Calculated properties

| crystal | symmetry | system | measured | functional | volume [Å³ per atom] |
|---|---|---|---|---|---|
| Hg5SeTe4 | Cm | +1% biaxial strain in the (001) plane | - | Stillinger-Weber (force field) | 32.8 |
| orthorhombic Ba2LaCu3O7 | - | +3% biaxial strain in the (001) plane | - | PBE | 14.8 |
| TiNbN2 | C2/m, No. 12 | - | - | rSCAN | 10.2 |
| RbNa5S6 | Amm2, No. 38 | +3% biaxial strain in the (010) plane | - | PET-OMat-S+D3(BJ) (machine-learned potential) | 24.4 |
| NbWCN | Pmm2, No. 25 | -1.5% biaxial strain in the (010) plane | - | PBEsol | 10.3 |
| Zr2Fe | I4/mcm, No. 140 | - | volume 19.01 Å³/atom (diffraction) | PET-OMat-S (machine-learned potential) | 18.7 |
| PbSnPSb | R3m | - | - | PBE | 33.5 |
| CoNi3 | I4/mmm, No. 139 | +2% uniaxial strain along [001] | - | EAM (force field) | 11.0 |
| Ga2Al2PAs3 | P-4m2, No. 115 | +0.5% biaxial strain in the (001) plane | - | GFN1-xTB (tight binding) | 22.7 |
| TiNiSb | F-43m | - | volume 16.87 Å³/atom (diffraction) | PBE | 17.6 |
| La2In3Sn2Pb | Pmmm, No. 47 | - | - | PBEsol | 27.5 |
| Al4NPAs2 | P-42m, No. 111 | - | - | PBEsol | 18.4 |
| HfZr2N3 | P2/m, No. 10 | - | - | PBE | 12.0 |
| wurtzite MgSe | P63mc | - | - | PBEsol+SOC | 26.1 |
| Mg2InSbO2 | I4/mmm, No. 139 | at 4 GPa | - | PBEsol | 15.4 |
| SrSnBi2 | I4/mmm, No. 139 | +1.6% uniaxial strain along [110] | - | PBE | 32.2 |